Simulation summary

crystal  symmetry  method  remark  result  observed
CrCl3  C2/m  optB88-vdW  -  lattice constant a 5.990 Å; lattice constant b 10.368 Å; lattice constant c 6.080 Å; cell angle β 108.65 degrees  a = 5.959, b = 10.321, c = 6.114 Å (monoclinic layered, 298 K, single crystal diffraction, on the paper's own axes)
β-KBiSe₂  -  r²SCAN  -  lattice constant a 4.278 Å; lattice constant c 23.066 Å  a = 4.264, c = 23.029 Å (298 K, synchrotron powder diffraction)
PdIn  Pm-3m  HSEsol  -  lattice constant a 3.234 Å  a = 3.22 Å (CsCl type)
CsBiGeS₄  P2₁/c  PBEsol  -  lattice constant a 6.558 Å; lattice constant b 6.797 Å; lattice constant c 19.131 Å; cell angle β 112.59 degrees  -
lawrencite (ferrous chloride)  -  HSE06  -  lattice constant a 3.612 Å; lattice constant c 19.899 Å  a = 3.579 Å (CdCl2 type)
L21-Ni₂TiAl  -  optB86b-vdW  -  lattice constant a 5.860 Å  a = 5.85 Å (L2_1 (Heusler))
P-phase sodium niobate  -  r2SCAN0  -  lattice constant a 5.465 Å; lattice constant b 5.542 Å; lattice constant c 15.353 Å  a = 5.501, b = 5.562, c = 15.537 Å (diffraction, on the paper's own axes)
zinc-blende cadmium telluride  F4̄3m  optB88-vdW  -  lattice constant a 6.586 Å  a = 6.48 Å (β, cubic)
strontium tin selenide (SrSn₂Se₄)  Fdd2  HSE06  it relaxed far from the starting structure  lattice constant a 21.435 Å; lattice constant b 21.312 Å; lattice constant c 15.430 Å  a = 21.892, b = 21.893, c = 13.547 Å (293 K, diffraction, on the paper's own axes)
B1 lanthanum antimonide  -  optB88-vdW  -  lattice constant a 6.537 Å  a = 6.48 Å (NaCl type (B1))
La2MgTiO6  P21/c  PBE  -  lattice constant a 5.582 Å; lattice constant b 5.655 Å; cell angle β 125.11 degrees  a = 5.564 Å (powder XRD, on the paper's own axes)
cesium indium chloride (CsInCl₃)  I4/m  vdW-DF2  -  lattice constant a 17.445 Å; lattice constant c 11.359 Å  -
B1 potassium bromide  -  BEEF-vdW  -  lattice constant a 6.766 Å  a = 6.59 Å (298 K)
monoclinic silver telluride  -  r2SCAN+D4  -  lattice constant a 7.967 Å; lattice constant b 4.458 Å; lattice constant c 9.039 Å; cell angle β 122.27 degrees  a = 8.162, b = 4.467, c = 8.973 Å (monoclinic beta phase, P21/c setting, on the paper's own axes)
LiN3  C2/m  PBE  -  lattice constant a 5.697 Å; lattice constant b 3.363 Å; lattice constant c 5.012 Å; cell angle β 108.13 degrees  a = 5.627, b = 3.319, c = 4.979 Å (on the paper's own axes)
GdAgGe  P-62m  HSE06  -  lattice constant a 7.201 Å; lattice constant c 4.264 Å  a = 7.154, c = 4.237 Å (single crystal, single-crystal X-ray diffraction)